DFT results

* Ni4TiSiO8 [F-43m]: DFT (PBEsol) Poisson's ratio (Voigt–Reuss–Hill average) 0.352, longitudinal sound velocity vl (polycrystalline) 7.456 km s⁻¹, vt (polycrystal) 3.563 km s⁻¹, θD^el 560.2 K, orientationally averaged effective hole mass (harmonic average) 1.644 m_e
* 18R-ZnS, -0.5% uniaxial strain along [0001]: DFT (PBEsol) a 3.792 Å, length of lattice vector c 55.48 Å, density 4.215 g/cm^3, average distance from each atom to its closest neighbor 2.317 Å, distance from zinc to the closest atom in its first coordination shell 2.315 Å, distance from Zn to its farthest first-shell neighbor 2.321 Å [experiment: unstrained ZnS (15R, R3m): a = 3.82, c = 46.8 Å (hexagonal axes); unstrained ZnS (phase not stated): density 4 g/cm³ (powder, typical pigment grade)]
* RuNiGe2 [P4/mmm]: DFT (PBEsol) DOS near EF (about ±0.2 eV) 0.498 states/eV per atom, avg. Fermi velocity vF 4.296 10⁵ m/s
* TaNiAl2 [I4/mmm]: DFT (PBE) (remark: without LO-TO splitting) highest phonon wavenumber at q = 0 (without LO–TO splitting) 308 cm-1
* TiSnSe4 [P2/m], -2% biaxial strain in the (100) plane: r2SCAN+D3(BJ) volume per atom 24 Å3/atom
* Mn3Fe5 [Im-3m]: MEAM (force field) lowest zone-center optical phonon frequency (negative if imaginary) 99.73 cm-1
* NiAl2O4 [Fd-3m], +1.5% uniaxial strain along [110]: DFT (PBEsol) density 4.450 g/cm^3, average distance from each atom to its closest neighbor 1.914 Å, distance from oxygen to the closest atom in its first coordination shell 1.907 Å, distance from O to its farthest first-shell neighbor 1.945 Å, mean transverse strain ε_trans -0.585 % [experiment: unstrained NiAl2O4 (Fd-3m): density 4.45 g/cm³ (293 K)]
* HfSn2Se6, two-dimensional (2D) nanosheet: PW91 ionisation energy 5.8 eV
* HfSi4C5 [R3m]: DFT (PBE) (remark: doubtful: it includes the strain energy of another functional's geometry) ΔEf -0.2 eV per atom
* MnSe [I-4m2], -2% biaxial strain in the (110) plane: SCAN calculated VBM–CBM gap 1.6 eV [experiment: unstrained MnSe (NaCl type, Fm-3m): band gap 2.5 eV]
* ordered Sn0.375Si0.625 [P3m1], on the lattice of Ge3Si5: DFT (PBEsol) calculated VBM–CBM gap 0.0 eV
* YAl3O6 [R3]: MACE-MPA-0+D3(BJ) (machine-learned potential) bulk modulus K 193 GPa
* rock-salt LiBr [Fm-3m]: DFT (PBE) calculated Eg (direct) 5.045 eV [experiment: band gap 7.6 eV (rock salt, mostly low-temperature values)]
* In3GaAlSb5 [Cm]: PET-OMat-S+D3(BJ) (machine-learned potential) lowest zone-center optical phonon frequency (negative if imaginary) 33.86 cm-1
* MnSb2F12, two-dimensional (2D) nanosheet, +1.5% uniaxial strain in its plane, at right angles to a shortest lattice vector, other dimensions held: HSE03 conduction band minimum below the vacuum level 5.5 eV
* Mn3Ge [Pm-3m]: DFT (PBE) DOS near EF (about ±0.2 eV) 1.158 states/eV per atom, avg. Fermi velocity vF 1.865 10⁵ m/s, spin polarization P close to the Fermi level 53.10 %, largest atomic spin magnetic moment 1.731 μB, E − E(P63/mmc) 14.83 meV per atom [experiment: ordered moment 0.87 μB (powder, for Mn, saturation magnetisation per Mn)]
* HfVSiGe [Pmm2], on the lattice of TiVSiGe: DFT (PBE) DOS near EF (about ±0.2 eV) 0.591 states/eV per atom
* ordered Mg0.5Zn0.5O [P-4m2], -2% biaxial strain in the (001) plane: DFT-LDA E_strained − E_unstrained 3.162 meV per atom, average in-plane stress (σxx + σyy)/2 (tensile > 0) -2.194 GPa
* ScLuY2O6 [I-42m]: SevenNet-l3i5+D3(BJ) (machine-learned potential) ΔEf -3.0 eV per atom
* calcite CaCO3 [R-3c]: MACE-MPA-0 (machine-learned potential) volume per atom 13 Å3/atom [experiment: volume 12.20 Å³/atom (diffraction)]
* monoclinic AlNbO4 [C2/m]: DFT (PBEsol) density 4.333 g/cm^3, average distance from each atom to its closest neighbor 1.861 Å, a 12.15 Å, unit cell dimension b 3.764 Å, length of lattice vector c 6.472 Å, conventional unit cell angle β 107.8 ° [experiment: a = 12.156, b = 3.735, c = 6.489 Å (X-ray powder diffraction, on the paper's own axes)]
* MoReS4 [P-6m2]: PBE+D3(BJ) density 6.673 g/cm^3, average distance from each atom to its closest neighbor 2.398 Å, a 3.143 Å, length of lattice vector c 11.94 Å, mean distance between the sulfur site and the 3 closest atoms 2.398 Å
* CoNi2Cu [P4mm]: EAM (force field) volume per atom 11 Å3/atom
* Ca4ZnO5 [I4/mmm], +0.8% uniaxial strain along [001]: DFT (PBE) (remark: doubtful) orientationally averaged effective hole mass (harmonic average) 1.102 m_e
* TaNi3Cu3Ga [Pmmm]: optB88-vdW DOS near EF (about ±0.2 eV) 0.950 states/eV per atom
* L12 PdCu3 [Pm-3m], -4.5% biaxial strain in the (001) plane, other dimensions held: MEAM (force field) E_strained − E_unstrained 59.24 meV per atom, average in-plane stress (σxx + σyy)/2 (tensile > 0) -19.73 GPa
* WSSe, two-dimensional (2D) nanosheet: DFT (PBE) ΔEf -0.7 eV per atom
* GeSb2S2Te2, two-dimensional (2D) nanosheet: DFT-LDA a 3.983 Å, average distance from each atom to its closest neighbor 2.746 Å, vertical height h between the lowest and highest atoms 10.12 Å
* Al2BP3 [C2221], C2221 order: DFT (PBEsol) volume per atom 17 Å3/atom
* Rh [Fd-3m]: DFT (PBE) calculated VBM–CBM gap 0.0 eV [experiment: Rh (Fm-3m): band gap 0 eV (a metal, no gap)]
* ordered Mg0.5Hg0.5Te [Fd-3m]: r2SCAN+D3(BJ) calculated VBM–CBM gap 0.0 eV
* tetrataenite (NiFe): DFT-LDA magnetic moment 1.6 Bohr magnetons per atom [experiment: Fe0.5Ni0.5 (alloy, Fm-3m): saturation moment per atom 1.65 μB (magnetisation)]